With RPBE, we obtain for the zinc-blende ZnS (110) surface in F-43m (9.6 Å thick layer) a theoretical direct gap Eg,dir of 2.477 eV. As measured, bulk ZnS (F-43m) has a band gap of 3.7 eV (295 K, optical transmission).